First-principles data

With r²SCAN, we obtain for PbSnSSe [R3m, rhombohedral] (+0.8% uniaxial strain along [1-100]) a calculated band gap Eg of 0.25 eV. With LDA, we obtain for LaYO2Te [I4mm] a mh* (harmonic average over directions) of 0.446 m0. With r²SCAN+D3(BJ), we obtain for AgF₂H [P6₃/mmc, hexagonal] (+3% shear strain between [1-100] and [0001]) a strain energy of 0.042 meV per atom and a shear stress of 0.034 GPa. With revTPSS, we obtain for NbW₄VC₆ [P-6m2, hexagonal] a volume of 10.3 Å3/atom. Calculations on Hf₃S₃SeTe₂ [P31m, trigonal] (+3.38% shear strain between [11-20] and [0001]) with r²SCAN+D3(BJ) (remark: without LO-TO splitting) yield a highest optical phonon frequency at Γ of 291 1/cm. Calculations on SnSe3 [P4/mmm] with vdW-DF3-opt1 yield a volume of 24.3 Å3/atom. Calculations on ZnY₂F₈ [C2/m, monoclinic] with SevenNet-0 (machine-learned potential) (remark: without LO-TO splitting) yield a highest optical phonon frequency at Γ of 545 1/cm. With LDA, we obtain for Co₉Ni₂Ir [P-62m, hexagonal] a magnetic moment per atom of 1.31 Bohr magnetons per atom. With r²SCAN, we obtain for Cd₄Se₃O [P-43m, cubic] (remark: doubtful: the gap is so narrow that the bands may be inverted) a mh* (harmonic average over directions) of 0.124 m0. Calculations on CV₂ [P-3m1, trigonal] (+2% uniaxial strain along [0001]) with PBEsol yield a calculated band gap Eg of 0.00 eV. Experiment gives unstrained VC0.5 (alloy, orthorhombic, Pbcn) a band gap of 0 eV (a metal, no gap). Calculations on TiAuGa [F-43m, cubic] with MS2 yield a calculated lowest direct bandgap of 0.986 eV. With HSE06, we obtain for BaSi₂ [P6/mmm, hexagonal] a volume of 24.8 Å3/atom. Experiment gives BaSi2 (P6/mmm) a volume of 26.87 Å³/atom (diffraction). Calculations on CsH₂I [Pmmn, orthorhombic] (+2.4% biaxial strain in the (001) plane) with LDA yield a strain energy of 2.526 meV per atom and a mean biaxial stress (tension positive) of 0.575 GPa. With PBEsol, we obtain for BaHgSbH [P4/nmm, tetragonal] (remark: without LO-TO splitting) a highest optical phonon frequency at Γ of 688 1/cm. With WC, we obtain for RbLaSe2 [P-3m1] a volume of 33.5 Å3/atom. In experiments on RbLaSe2 (R-3m), the volume is 33.60 Å³/atom (153 K, diffraction). With HSE06, we obtain for Ba2Ra4As3I3 [P-1] an ω_max(Γ) of the simulation cell of 131.7 1/cm and a mixing energy relative to Ra₂AsI and Ba₂AsI in the R-3m structure of 2.400 meV per atom. With r²SCAN+rVV10, we obtain for Sn₄Si₃GeSe₁₂ [P1, triclinic] a mean interatomic distance between silicon and its 4 nearest neighbouring atoms of 2.288 angstrom. Calculations on BaSr3Zn4In4 [Pm] with r²SCAN yield a density of states within about 0.4 eV of the Fermi energy of 0.505 states/eV per atom, an ω_max(Γ) of the simulation cell of 153.5 1/cm and a mixing energy relative to BaZnIn and SrZnIn in the C2/m structure of 4.921 meV per atom. With r²SCAN, we obtain for In5GaAs6 [C222] (on the lattice of In5GaSb6) a calculated band gap Eg of 0.00 eV. With HISS, we obtain for Cu₂AgB [R3m, rhombohedral] (on the lattice of Pd2AgB) (remark: doubtful: the k-mesh, or the interpolation on it, may be too coarse) a density of states within about 0.2 eV of the Fermi energy of 0.230 states/eV per atom and a mean Fermi speed of 8.855 10⁵ m/s. Calculations on Zn3CdSSe2Te [P1] with PBEsol (remark: doubtful) yield an average electronic part of the relative permittivity of 7.735 and an orientationally averaged refractive index in the long-wavelength limit of 2.781. Calculations on BGa4P4Sb [R3m] with PET-MAD-S 1.6 (machine-learned potential) yield a min. optical phonon freq. at Γ (imag. as negative) of 47.17 1/cm. Calculations on Al₃Zn₅P₄ [Cm, monoclinic] with PBEsol yield an incompressibility of 80 GPa. Calculations on NaGaS₂ [P-3m1, trigonal] with PET-MAD-S 1.6 (machine-learned potential) yield a formation energy from the elements of -1.03 eV atom⁻¹.